Computed values

[DFT (r2SCAN)] ReMo4NbSi2 [P-4m2]: V/N = 14.7 Å³/atom
[DFT (r2SCAN)] Ge3B7As3N7 [P-3]: V/N = 14.5 Å³/atom
[DFT (r2SCAN)] Li5NaO3 [P4/nmm]: V/N = 8.6 Å³/atom
[hybrid DFT (HSE06)] SrRb2O2 [Pbcn]: V/N = 24.3 Å³/atom
[DFT (r2SCAN)] TaTi4C4 [I4/m]: V/N = 11.4 Å³/atom
[DFT (r2SCAN)] Mo6HfTl8O24 [C2/m]: V/N = 17.8 Å³/atom
[DFT (r2SCAN)] Be2ZnHgTe4 [I-4]: V/N = 26.8 Å³/atom
[hybrid DFT (HSE06)] Sr4Ta2O9 [P-3c1]: V/N = 15.3 Å³/atom
[r2SCAN+rVV10] Sc3AsSe3 [Pm-3m]: V/N = 22.4 Å³/atom
[DFT (r2SCAN)] Al14Ca11O32 [C2]: V/N = 15.1 Å³/atom
[r2SCAN+U] V3Ca5O13 [P63/m]: V/N = 13.8 Å³/atom
[r2SCAN+rVV10] InSb2Se3S3 [Cm]: V/N = 24.8 Å³/atom
[DFT (r2SCAN)] ordered GeTe0.5S0.5 [P63mc]: V/N = 25.9 Å³/atom
[DFT (r2SCAN)] InNbTaC [P63/mmc]: V/N = 16.1 Å³/atom
[DFT (r2SCAN)] wurtz-stannite SnCdLi2S4: V/N = 22.8 Å³/atom [expt.: volume 22.48 Å³/atom (296 K, diffraction)]
[DFT (r2SCAN)] ScHfN2 [P4/mmm]: V/N = 11.4 Å³/atom